r2SCAN meta-GGA run on Be1 Se6 Zn5 in P3m1, trigonal finished: calculated band gap = 2.2 eV
r2SCAN meta-GGA run on C4 Nb2 Ru1 W1 in P3m1, trigonal finished: formation enthalpy = -0.1 eV/atom
DFT-LDA run on wakefieldite (YVO4), at p = 1.5 GPa finished: calculated band gap = 2.7 eV; vs observed: YVO4 (zircon, I41/amd) at ambient pressure: band gap 3.8 eV (single crystal, optical absorption and reflectance)
DFT-LDA run on Cu1 Ni1 Sr1 Zn1 in R3m, rhombohedral finished: volume per atom = 19 Å^3/atom
OFR2 run on SrRuCdH6 in R3m finished: formation enthalpy = -0.3 eV/atom
r2SCAN meta-GGA run on MnPt in Pmma (remark: not the ground state; doubtful) finished: volume per atom = 15 Å^3/atom; vs observed: MnPt (P4/mmm): volume 14.66 Å³/atom (diffraction)
r2SCAN meta-GGA run on Al1 Cr2 Mn3 in P4/mmm, tetragonal, (001)-plane biaxial strain: +1.5% finished: softest optical mode frequency at q = 0 (negative if unstable) = 99.85 1/cm
HSE06 hybrid DFT run on VAs2 in C2/m finished: calculated band gap = 0.0 eV
MACE-MPA-0 (machine-learned potential) run on Cr1 Mo1 Ti1 in Imma, orthorhombic finished: vt (polycrystal) = 2.746 km/s, elastic-constant Debye temperature TD = 372.6 K
HSE06 hybrid DFT run on C1 N3 Nb3 V1 in P3m1, trigonal finished: DOS near EF (about ±0.2 eV) = 0.278 states/eV per atom
r2SCAN meta-GGA run on Al1 Ca3 Ga2 Nb1 O14 Si2 in C2, monoclinic, under uniaxial strain of -0.5% in the [100] direction finished: volume per atom = 12 Å^3/atom
r2SCAN meta-GGA run on Cl6 Cs2 Ir1 Li1 in P-3m1, trigonal finished: ρ_calc = 4.104 g/cm3, average nearest-neighbor distance = 2.635 angstrom, unit-cell parameter a = 7.228 angstrom, lattice constant c = 6.061 angstrom, average distance from the Li site to its 6 nearest neighbors = 2.531 angstrom
r2SCAN meta-GGA run on Ag5 Zn1 in P4/mmm, tetragonal finished: volume per atom = 17 Å^3/atom
r2SCAN+rVV10 run on Co3 Ga1 Mg2 in R-3m, rhombohedral, (0001)-plane biaxial strain: +2% finished: net spin moment = 0.7 μB per atom
DFT-LDA run on BaPdSi3 in I4mm finished: DOS near EF (about ±0.2 eV) = 0.355 states/eV per atom
rVV10 run on Br6 Pd1 Se2 in P-1, triclinic, at p = 2 GPa finished: volume per atom = 28 Å^3/atom
BEEF-vdW run on In2 S2 Sc1 Te2 in Cm, monoclinic (remark: doubtful: it includes the strain energy of another functional's geometry) finished: formation enthalpy = -0.8 eV/atom
DD-r2SCANH run on Hg1 Mg1 Te4 Zn2 in I-42m, tetragonal finished: calculated band gap = 2.1 eV
MS1 run on Ca3NF3 in P21/m finished: calculated band gap = 2.7 eV
r2SCAN meta-GGA run on HgCl2 in P3m1 (remark: doubtful: it includes the strain energy of another functional's geometry) finished: formation enthalpy = -0.7 eV/atom; vs observed: HgCl2 (orthorhombic, Pnma): formation enthalpy -230.1 kJ/mol (298 K)
r2SCAN+D3(BJ) run on KAlS2 in C2/c finished: effective mass of electrons = 0.35 m0
GGA-PBEsol run on Au2 Cu1 In1 in P4/mmm, tetragonal finished: elastic-constant Debye temperature TD = 178.8 K
HISS+SOC run on Au2 Cs1 F8 Rb1 in Imm2, orthorhombic finished: volume per atom = 19 Å^3/atom
HSE06 hybrid DFT run on Ge1 Ni2 Pd2 Si1 in P4mm, tetragonal finished: volume per atom = 13 Å^3/atom